First-principles data

* CuRuSi2 (P4/mmm, No. 123): PET-OMat-S (machine-learned potential) (remark: without LO-TO splitting) highest zone-center phonon frequency 444 cm⁻¹
* Fe7Co5PtNi (P4mm, No. 99): PET-OMat-S (machine-learned potential) (remark: without LO-TO splitting) highest zone-center phonon frequency 267 cm⁻¹
* Ni7Cu2 (C2/m, No. 12): MACE-MPA-0 (machine-learned potential) (remark: without LO-TO splitting) highest zone-center phonon frequency 247 cm⁻¹
* Ca2LuNi7P3 (I-4m2, No. 119): MACE-MPA-0 (machine-learned potential) (remark: without LO-TO splitting) highest zone-center phonon frequency 342 cm⁻¹
* strontium nickel niobate (P-3m1, No. 164): MACE-MPA-0 (machine-learned potential) (remark: without LO-TO splitting) highest zone-center phonon frequency 797 cm⁻¹
* ordered Mg0.25Zn0.75Se (P-43m, No. 215): PET-OMAD-S (machine-learned potential) (remark: without LO-TO splitting) highest zone-center phonon frequency 296 cm⁻¹
* LiLu2RuO6 (C2/m, No. 12): SevenNet-l3i5 (machine-learned potential) (remark: without LO-TO splitting) highest zone-center phonon frequency 675 cm⁻¹
* TaGe (P6_3/mmc, No. 194): MACE-MPA-0 (machine-learned potential) (remark: without LO-TO splitting) highest zone-center phonon frequency 223 cm⁻¹
* ZrW2TiC4 (C2/m, No. 12): PET-OMAD-S (machine-learned potential) (remark: without LO-TO splitting) highest zone-center phonon frequency 741 cm⁻¹
* LiNbIrIn (F-43m, No. 216): PET-OMAD-S (machine-learned potential) (remark: without LO-TO splitting) highest zone-center phonon frequency 390 cm⁻¹
* Ni2InSn2 (P3m1): PET-OMat-S (machine-learned potential) (remark: without LO-TO splitting) highest zone-center phonon frequency 187 cm⁻¹
* SrAlGeH (P3m1, No. 156), -1% biaxial strain in the (10-10) plane: SevenNet-0 (machine-learned potential) (remark: without LO-TO splitting) highest zone-center phonon frequency 1004 cm⁻¹ [measured: unstrained SrAlGeH (P3m1): highest zone-centre phonon = 1250 cm⁻¹ (powder, infrared and inelastic neutron scattering)]
* Ni3Pd3Ga2 (Pmmm, No. 47): MACE-MPA-0 (machine-learned potential) (remark: without LO-TO splitting) highest zone-center phonon frequency 222 cm⁻¹
* Sn6N6TeS2 (P-31m, No. 162): PET-MAD-S 1.6 (machine-learned potential) (remark: without LO-TO splitting) highest zone-center phonon frequency 660 cm⁻¹
* Ag8CuBi3 (P3m1, No. 156): SevenNet-0 (machine-learned potential) (remark: without LO-TO splitting) highest zone-center phonon frequency 192 cm⁻¹
* C8H12N4 (P-1): PET-OMAD-S+D3(BJ) (machine-learned potential) (remark: without LO-TO splitting) highest zone-center phonon frequency 3073 cm⁻¹
* UBi2O6 (P-3m1, No. 164), +1.5% biaxial strain in the (0001) plane, other dimensions held: r²SCAN (remark: without LO-TO splitting) highest zone-center phonon frequency 635 cm⁻¹
* MnFe8Pd3 (Pmmm, No. 47): SevenNet-0 (machine-learned potential) (remark: without LO-TO splitting) highest zone-center phonon frequency 264 cm⁻¹
* Ba2BiAsO6 (Fm-3m): MACE-MPA-0 (machine-learned potential) (remark: without LO-TO splitting) highest zone-center phonon frequency 651 cm⁻¹
* USAs (P4/nmm, No. 129): PET-OMat-S (machine-learned potential) (remark: without LO-TO splitting) highest zone-center phonon frequency 273 cm⁻¹
* MnAu3In (P2_1/m, No. 11): PBEsol (remark: without LO-TO splitting) highest zone-center phonon frequency 176 cm⁻¹
* BaPdPb3 (I4mm, No. 107): PBEsol (remark: without LO-TO splitting) highest zone-center phonon frequency 153 cm⁻¹
* Hg3PI3 (Pm, No. 6): PBEsol (remark: without LO-TO splitting) highest zone-center phonon frequency 337 cm⁻¹
* ZrSn3Se8 (P-3m1, No. 164): LDA (remark: without LO-TO splitting) highest zone-center phonon frequency 245 cm⁻¹
* SrLi2Pt (Cmcm, No. 63): PET-OMat-S (machine-learned potential) (remark: without LO-TO splitting) highest zone-center phonon frequency 386 cm⁻¹
* C2H6IN (Pbca, No. 61): PET-OMAD-S+D3(BJ) (machine-learned potential) (remark: doubtful: it relaxed to a cell whose proportions differ from the given one's by over 8%; without LO-TO splitting) highest zone-center phonon frequency 3060 cm⁻¹
* Ti4W5 (P-3m1): PET-OMAD-S (machine-learned potential) (remark: without LO-TO splitting) highest zone-center phonon frequency 255 cm⁻¹
* LaIrPd (Imma, No. 74): HSE06 (remark: without LO-TO splitting) highest zone-center phonon frequency 232 cm⁻¹
* ordered AlSe0.5S0.5 (P-6m2, No. 187): LDA (remark: without LO-TO splitting) highest zone-center phonon frequency 482 cm⁻¹
* Ag2CdSiS2Se2 (C2, No. 5): PET-OMat-S (machine-learned potential) (remark: without LO-TO splitting) highest zone-center phonon frequency 467 cm⁻¹
* NaSrCoH6 (F-43m, No. 216): PBEsol (remark: without LO-TO splitting) highest zone-center phonon frequency 1854 cm⁻¹
* Lu6Cu2ZnAg3 (I4mm, No. 107): PBEsol (remark: without LO-TO splitting) highest zone-center phonon frequency 135 cm⁻¹